## Al$_3$PtFe$_2$ (P4/mmm), +2% uniaxial strain along [100], other dimensions held
r2SCAN+rVV10 results
net magnetic moment μ: 0.59 μB/atom

## IrCuCsCl$_6$ (P312)
HSE results
net magnetic moment μ: 0.11 μB/atom

## Co$_4$NbTa (P$\bar{3}$m1), P-3m1 order with 38% unlike pairs
HSE12s results
net magnetic moment μ: 1.60 μB/atom

## CrMgCl$_6$ (R$\bar{3}$)
r²SCAN results
net magnetic moment μ: 0.25 μB/atom

## MnAgS$_2$ (R3m), on the lattice of AgMnSe2
OFR2 results
net magnetic moment μ: 1.00 μB/atom

## ScCuRbF$_6$ (P312)
rev-vdW-DF2 results
net magnetic moment μ: 0.11 μB/atom

## Li3Dy (Fm-3m)
GGA-PBEsol results
net magnetic moment μ: 1.22 μB/atom

## CrNaTe$_2$ (R$\bar{3}$m), on the lattice of AgCrTe2
r²SCAN results
net magnetic moment μ: 0.75 μB/atom
experiment: unstrained CrNaTe2 (P-3m1): saturation moment per atom 0.65 μB (single crystal, in a saturating field, 2 K, SQUID magnetometry)

## CoFeRu$_4$Sc$_6$ (P4/mmm)
DFT-LDA results
net magnetic moment μ: 0.10 μB/atom

## Mn2CoMg (F-43m)
WC results
remark: doubtful
net magnetic moment μ: 0.26 μB/atom

## TiY$_3$O (Pm$\bar{3}$m), on the lattice of Y3ZrO
r2SCAN+SOC results
net magnetic moment μ: 0.61 μB/atom

## PuB$_2$C (R$\bar{3}$m), +4.5% biaxial strain in the (10-10) plane
GGA-PBEsol results
net magnetic moment μ: 1.20 μB/atom

## CoRhMnSi (F$\bar{4}$3m), -1% biaxial strain in the (001) plane
TM results
net magnetic moment μ: 1.25 μB/atom

## SnMnTl$_2$Te$_4$ (I$\bar{4}$2m), +2% biaxial strain in the (001) plane
MN15-L results
net magnetic moment μ: 0.00 μB/atom

## PbCuF$_6$ (P$\bar{3}$)
N12 results
remark: doubtful
net magnetic moment μ: 0.05 μB/atom

## Mo2RuCo3 (R-3m)
WC results
net magnetic moment μ: 0.51 μB/atom

## scheelite-type SmAsO$_4$, +0.8% biaxial strain in the (001) plane
HSE12 results
net magnetic moment μ: 0.83 μB/atom

## MnLaP$_2$ (R$\bar{3}$m)
r²SCAN results
net magnetic moment μ: 0.89 μB/atom

## CrRh3 (Pm-3m), spins parallel
r²SCAN results
net magnetic moment μ: 0.40 μB/atom

## Ni$_6$FeHf (P4/mmm)
PBEsol+SOC results
net magnetic moment μ: 0.57 μB/atom

## Ag$_2$Co (I4/mmm)
r²SCAN results
net magnetic moment μ: 0.63 μB/atom

## PtPd$_3$CoMo$_5$ (Pmm2)
HSE results
net magnetic moment μ: 0.14 μB/atom

## Ni4SnSiO8 (F-43m), spins parallel
DFT-LDA results
net magnetic moment μ: 0.57 μB/atom

## Ti3Ru (Fm-3m), at 2.5 GPa
BEEF-vdW results
net magnetic moment μ: 0.55 μB/atom